r2SCAN run on Bi2TeO6 (Cmce) finished: lattice parameter a = 5.383 Å, lattice parameter b = 16.64 Å, length of lattice vector c = 5.387 Å, mass per unit volume = 8.829 g/cm³, mean NN distance = 2.058 Å, shortest center-to-vertex distance in the O coordination polyhedron = 1.870 Å
HSE06 run on Ba2SiO4 (P2_1/m, no. 11), ε_biax = -2.4% in the (100) plane finished: lattice parameter a = 5.968 Å, lattice parameter b = 5.586 Å, length of lattice vector c = 7.592 Å, mass per unit volume = 4.943 g/cm³, mean NN distance = 1.921 Å, shortest center-to-vertex distance in the Si coordination polyhedron = 1.630 Å [experiment: unstrained Ba2SiO4 (Pnma): density = 5.48 g/cm³ (Eu2+-activated phosphor)]
PBEsol run on inverse Heusler Fe2CoGe finished: lattice parameter a = 5.650 Å, mass per unit volume = 8.958 g/cm³, mean NN distance = 2.447 Å [experiment: a = 5.78 Å (polycrystal, 295 K, X-ray diffraction)]
r2SCAN run on Nb12MoW3 (I4/mmm, no. 139), ε_biax = +1% in the (001) plane finished: lattice parameter a = 9.322 Å, length of lattice vector c = 6.432 Å, mass per unit volume = 10.47 g/cm³, mean NN distance = 2.828 Å, shortest center-to-vertex distance in the Mo coordination polyhedron = 2.827 Å, first-shell Mo bond distance (max.) = 2.827 Å
PBEsol run on Cs2RbFeF6 (I4/m), spins ferromagnetic finished: lattice parameter a = 6.472 Å, length of lattice vector c = 9.225 Å, mass per unit volume = 4.479 g/cm³, mean NN distance = 2.247 Å
PBEsol run on PbSn4S5 (R-3m, no. 166), uniaxial strain ∥ [0001]: -1.2% finished: lattice parameter a = 4.100 Å, length of lattice vector c = 49.41 Å, mass per unit volume = 5.835 g/cm³, mean NN distance = 2.875 Å, shortest center-to-vertex distance in the Sn coordination polyhedron = 2.865 Å, first-shell Sn bond distance (max.) = 2.874 Å [experiment: unstrained PbSn4S5 (montesite): density = 5.66 g/cm³ (natural, massive; species status uncertain)]
r2SCAN run on Ca8Te3SeH8 (C2/m, no. 12) finished: lattice parameter a = 11.06 Å, lattice parameter b = 11.07 Å, length of lattice vector c = 6.648 Å, mass per unit volume = 3.543 g/cm³, mean NN distance = 2.494 Å, β (conventional cell) = 114.4 °
r2SCAN run on Ba2PtNi3 (R-3m, no. 166), uniaxial strain ∥ [0001]: +1% finished: lattice parameter a = 5.430 Å, length of lattice vector c = 13.24 Å, mass per unit volume = 9.517 g/cm³, mean NN distance = 2.862 Å, shortest center-to-vertex distance in the Ba coordination polyhedron = 3.173 Å, first-shell Ba bond distance (max.) = 3.324 Å
PBEsol run on YScInN3 (Imm2, no. 44), uniaxial strain ∥ [001]: -1.5% finished: lattice parameter a = 3.316 Å, lattice parameter b = 4.719 Å, length of lattice vector c = 9.676 Å, mass per unit volume = 6.376 g/cm³, mean NN distance = 2.275 Å, shortest center-to-vertex distance in the Sc coordination polyhedron = 2.236 Å
PBEsol run on UPd2Si2 (I4/mmm), +3.6% biaxial strain in the (001) plane finished: lattice parameter a = 4.144 Å, length of lattice vector c = 9.857 Å, mass per unit volume = 9.950 g/cm³, mean NN distance = 2.530 Å, shortest center-to-vertex distance in the Si coordination polyhedron = 2.297 Å, first-shell Si bond distance (max.) = 2.454 Å [experiment: unstrained UPd2Si2 (ThCr2Si2 type, I4/mmm): a = 4.097, c = 10.046 Å]
r2SCAN run on VTiTaGe3 (Imm2, no. 44), external pressure of 5 GPa finished: lattice parameter a = 3.601 Å, lattice parameter b = 5.091 Å, length of lattice vector c = 10.72 Å, mass per unit volume = 8.412 g/cm³, mean NN distance = 2.509 Å, shortest center-to-vertex distance in the Ge coordination polyhedron = 2.462 Å
r2SCAN run on Na2CuSnCl6 (R3, no. 146), external pressure of 0.5 GPa finished: lattice parameter a = 6.720 Å, length of lattice vector c = 17.97 Å, mass per unit volume = 3.125 g/cm³, mean NN distance = 2.547 Å, shortest center-to-vertex distance in the Cu coordination polyhedron = 2.448 Å, first-shell Cu bond distance (max.) = 2.505 Å
PBEsol run on Gd2Ti2O7 (C2/m, no. 12) finished: lattice parameter a = 6.831 Å, lattice parameter b = 9.430 Å, length of lattice vector c = 5.218 Å, mass per unit volume = 5.260 g/cm³, mean NN distance = 1.905 Å, β (conventional cell) = 101.2 ° [experiment: Gd2Ti2O7 (Fd-3m): density = 6660 kg/m³]
r2SCAN run on CdHg4Se3Te2 (Cm) finished: lattice parameter a = 14.87 Å, lattice parameter b = 4.495 Å, length of lattice vector c = 10.96 Å, mass per unit volume = 7.360 g/cm³, mean NN distance = 2.700 Å, β (conventional cell) = 119.9 °
PBEsol run on CoFe (C2/m, no. 12), ε_biax = +1.5% in the (001) plane finished: lattice parameter a = 8.914 Å, lattice parameter b = 2.461 Å, length of lattice vector c = 4.185 Å, mass per unit volume = 9.513 g/cm³, mean NN distance = 2.372 Å, shortest center-to-vertex distance in the Co coordination polyhedron = 2.370 Å [experiment: unstrained CoFe (phase not stated): density = 8.3 g/cm³ (Permendur, nominal 50% Co)]
r2SCAN run on Mg2La3Sn (Cmmm, no. 65) finished: lattice parameter a = 5.359 Å, lattice parameter b = 16.19 Å, length of lattice vector c = 4.305 Å, mass per unit volume = 5.192 g/cm³, mean NN distance = 3.395 Å, shortest center-to-vertex distance in the La coordination polyhedron = 3.376 Å
r2SCAN+D3(BJ) run on PI5 (P4/nmm, no. 129), external pressure of 4 GPa finished: lattice parameter a = 8.080 Å, length of lattice vector c = 6.151 Å, mass per unit volume = 5.503 g/cm³, mean NN distance = 2.547 Å, shortest center-to-vertex distance in the I coordination polyhedron = 2.412 Å, first-shell I bond distance (max.) = 2.614 Å
PBEsol run on Co3Al2B2 (Cmmm, no. 65) finished: lattice parameter a = 2.905 Å, lattice parameter b = 16.80 Å, length of lattice vector c = 2.740 Å, mass per unit volume = 6.269 g/cm³, mean NN distance = 2.106 Å
r2SCAN run on Nb8Cr (I4/mmm) finished: lattice parameter a = 9.785 Å, length of lattice vector c = 3.252 Å, mass per unit volume = 8.484 g/cm³, mean NN distance = 2.769 Å
PBE+U run on Fe2GaAsO6 (R3, no. 146) finished: lattice parameter a = 5.164 Å, length of lattice vector c = 14.27 Å
PBEsol run on V2WO8 (P1) finished: lattice parameter a = 3.690 Å, lattice parameter b = 3.874 Å, length of lattice vector c = 10.01 Å, mass per unit volume = 4.883 g/cm³, mean NN distance = 1.727 Å
r2SCAN run on MgCdZnHgTe4 (Pmm2, no. 25), uniaxial strain ∥ [010]: -1% finished: lattice parameter a = 4.529 Å, lattice parameter b = 4.497 Å, length of lattice vector c = 12.99 Å, mass per unit volume = 5.732 g/cm³, mean NN distance = 2.759 Å, shortest center-to-vertex distance in the Te coordination polyhedron = 2.680 Å
r2SCAN run on Sr2YTaO6 (P21/c), at 8 GPa finished: lattice parameter a = 5.726 Å, lattice parameter b = 5.795 Å, length of lattice vector c = 9.926 Å, mass per unit volume = 6.666 g/cm³, mean NN distance = 2.100 Å, shortest center-to-vertex distance in the Sr coordination polyhedron = 2.460 Å
r2SCAN run on B2 RhAl (Pm-3m, no. 221) finished: lattice parameter a = 2.978 Å, mass per unit volume = 8.169 g/cm³, mean NN distance = 2.579 Å, shortest center-to-vertex distance in the Rh coordination polyhedron = 2.579 Å, first-shell Rh bond distance (max.) = 2.579 Å [experiment: a = 2.98 Å (CsCl type), density = 8.1 g/cm³ (X-ray)]
r2SCAN+rVV10 run on PbSnS2 (Amm2), -1% biaxial strain in the (001) plane finished: lattice parameter a = 4.104 Å, lattice parameter b = 4.060 Å, length of lattice vector c = 11.70 Å, mass per unit volume = 6.645 g/cm³, mean NN distance = 2.645 Å, shortest center-to-vertex distance in the Sn coordination polyhedron = 2.526 Å [experiment: unstrained PbSnS2 (teallite, Pnma): density = 6.36 g/cm³]
r2SCAN run on IrAl8 (I4/mmm, no. 139), external pressure of 5 GPa finished: lattice parameter a = 8.250 Å, length of lattice vector c = 3.872 Å, mass per unit volume = 5.143 g/cm³, mean NN distance = 2.682 Å, shortest center-to-vertex distance in the Al coordination polyhedron = 2.662 Å, first-shell Al bond distance (max.) = 2.854 Å
r2SCAN run on Ca3Al2P4 (C2/c, no. 15) finished: lattice parameter a = 12.64 Å, lattice parameter b = 9.824 Å, length of lattice vector c = 6.460 Å, mass per unit volume = 2.468 g/cm³, mean NN distance = 2.526 Å, β (conventional cell) = 90.36 ° [experiment: density = 2.474 g/cm³ (monoclinic, 200 K, calculated from X-ray cell)]
HSE06 run on NaLa2TlSe3S (Pm, no. 6) finished: lattice parameter a = 7.570 Å, lattice parameter b = 4.350 Å, length of lattice vector c = 7.813 Å, mass per unit volume = 5.329 g/cm³, mean NN distance = 3.008 Å
r2SCAN run on Pd4ZnO8 (R-3m, no. 166) finished: lattice parameter a = 6.159 Å, length of lattice vector c = 14.80 Å, mass per unit volume = 6.343 g/cm³, mean NN distance = 2.042 Å
r2SCAN run on Nb2Si3C5 (I-4m2, no. 119) finished: lattice parameter a = 3.196 Å, length of lattice vector c = 23.25 Å, mass per unit volume = 4.619 g/cm³, mean NN distance = 1.950 Å, shortest center-to-vertex distance in the C coordination polyhedron = 1.902 Å, first-shell C bond distance (max.) = 2.098 Å
PBEsol run on Fe3Co4Ni5 (P4/mmm) finished: lattice parameter a = 3.490 Å, length of lattice vector c = 10.51 Å, mass per unit volume = 9.041 g/cm³, mean NN distance = 2.463 Å
PBEsol run on Cs3Cl2Br (P-6m2), -0.8% uniaxial strain along [0001] finished: lattice parameter a = 4.800 Å, length of lattice vector c = 12.76 Å, mass per unit volume = 3.585 g/cm³, mean NN distance = 3.474 Å, shortest center-to-vertex distance in the Br coordination polyhedron = 3.558 Å, first-shell Br bond distance (max.) = 3.558 Å